Calculated properties

monoclinic MgZn3S4 (C2/m, #12); LC-ωPBE; volume 16.1 A^3/atom
Hf2Cu2Si2AsP (P4mm); LAK; volume 15.7 A^3/atom
orthorhombic CdZnPbO4 (Imma, #74); r2SCAN+rVV10; volume 13.3 A^3/atom
cubic Ti3AlC (Pm-3m, #221); mBEEF; volume 14.3 A^3/atom
trigonal NaInS2 (P3m1, #156); AM05; volume 23.6 A^3/atom [experiment: NaInS2 (R-3m): volume 20.76 Å³/atom (diffraction)]
cubic Ni3PdZn4As4 (P-43m, #215); HSEsol; volume 15.0 A^3/atom
rock-salt AlSb (Fm-3m); DFT-r2SCAN; volume 23.5 A^3/atom [experiment: AlSb (F-43m): volume 28.86 Å³/atom (diffraction)]
pyrite-type SiN2, +1% axial strain in the [111] direction; SevenNet-l3i5 (machine-learned potential); volume 7.6 A^3/atom
orthorhombic Ca2Ag3Au3Ga4 (Imm2, #44); PET-MAD-S 1.6 (machine-learned potential); volume 19.5 A^3/atom
trigonal In5GaSb6 (P31m, #157); DFT-PBEsol; volume 33.5 A^3/atom
trigonal Al2BP3 (P3m1, #156), +1% axial strain in the [0001] direction; WC; volume 17.6 A^3/atom
trigonal AlAu (P-3m1, #164), superlattice with 4/4 periodicity; DFT-r2SCAN; volume 16.8 A^3/atom